PdNiGe2 [P21/m], +1% biaxial strain in the (001) plane by PBE -> density of states within about 0.2 eV of the Fermi level 0.359 states/eV per atom, energy relative to the unstrained cell 1.438 meV/atom, mean in-plane stress, positive in tension 1.587 GPa
TaMn2 Laves phase by PBEsol -> formation energy -0.27 eV per atom [experimental value: formation enthalpy -43 kJ/mol (give or take 0.026, by direct synthesis calorimetry)]
NbWGeSi3 [Cm, #8] by PBEsol -> formation energy -0.43 eV per atom
Cs2AgYF6 [P4/mmm], P4/mmm order with 33% unlike pairs by LDA -> density 5.121 g/cm³, mean distance to the nearest neighbour 2.310 Å
PbSnSe3 [R3m, #160] by PBE -> density of states within about 0.2 eV of the Fermi level 0.283 states/eV per atom
L10 FePd [P4/mmm], at 7.5 GPa by PET-OMat-S (machine-learned potential) -> volume 12.6 Å³ per atom
PdAg7 [Pmm2, #25] by PBE (remark: doubtful: it includes the strain energy of another functional's geometry) -> formation energy 0.01 eV per atom
Cu2ZnSnO4 [P-3m1, #164] by SevenNet-l3i5 (machine-learned potential) -> lowest optical phonon at the zone centre (negative if imaginary) 32.89 cm⁻¹